Simulation summary

| formula | symmetry | theory | remark | incompressibility [GPa] | experiment |
|---|---|---|---|---|---|
| Ba2SrCu6Al3 | C2/m | PBEsol | - | 56 | - |
| CuNbSn | P6_3/mmc | PBEsol | - | 155 | - |
| C2MgSbV4 | P-6m2 | SevenNet-0 (machine-learned potential) | - | 95 | - |
| Al2GaPSb2 | P3m1 | PBEsol | - | 61 | - |
| ordered GeSe0.25S0.75 | Pm | rVV10 | - | 30 | - |
| AsIn5N4 | I-4m2 | PBEsol | - | 111 | - |
| Ba2O4Sn | Pbam | PBEsol | - | 99 | - |
| K4Sb2Zn | R-3m | PBEsol | - | 14 | - |
| ordered Sn0.5Si0.5O2 | P2/c | PBEsol | - | 237 | - |
| SeTe2Ti | P2_1/m | rVV10 | - | 39 | - |
| La3In2Al | P-3m1 | PBEsol | - | 55 | - |
| Sc3CuIn3Si2 | P-62m | PBEsol | - | 91 | - |
| ullmannite-type IrSbSe | - | PET-OMAD-S (machine-learned potential) | - | 134 | - |
| AlCuHg2S4 | I-4 | r2SCAN | - | 71 | - |
| AsScY | P4/nmm | PBEsol | - | 86 | - |
| AlPS4 | I-4 | LDA | - | 33 | - |
| AgAuNi2 | Fm-3m | GAM | - | 107 | - |
| AlLiS2 | P-3m1 | PBEsol | - | 66 | - |
| ordered Cd0.75Zn0.25Se0.5Te0.5 | P3m1 | PET-OMat-S (machine-learned potential) | - | 40 | - |
| ordered W0.375Mo0.625 | P-4m2 | PET-OMAD-S (machine-learned potential) | - | 273 | - |
| LaLuCu2O2Te2 | P4mm | MACE-MPA-0 (machine-learned potential) | - | 70 | - |
| Cu2Ga2ScZr | P-6m2 | PET-MAD-S 1.6 (machine-learned potential) | - | 104 | - |
| Mg2NaAlTe4 | I-42m | PET-OMAD-S (machine-learned potential) | - | 31 | - |
| IrPt | R-3m | PET-OMAD-S (machine-learned potential) | - | 293 | Ir0.5Pt0.5 (fcc solid solution, Fm-3m): bulk modulus = 321 GPa (300 K, synchrotron XRD in diamond anvil cell) |
| Al3InNSb3 | R3m | SevenNet-0 (machine-learned potential) | - | 49 | - |
| LiAg2NbSe3S | Cm | PET-OMat-S (machine-learned potential) | - | 17 | - |
| Ca6SnO8 | Fm-3m | rigid-ion Morse (force field) | - | 104 | - |
| BaSrCa2Au4Zn4 | C2/m | r2SCAN | - | 53 | - |
| CaMgSi | P4/nmm | PBEsol | - | 51 | - |
| PrAgGa2Al | I-4m2 | PET-OMat-S (machine-learned potential) | - | 75 | - |
| BaMgH2O2At2 | Cm | PET-MAD-S 1.6+D3(BJ) (machine-learned potential) | doubtful: it relaxed to a cell whose proportions differ from the given one's by over 8% | 21 | - |
| ordered MgLaAuSi1.5Ge0.5 | C2 | PBEsol | - | 91 | - |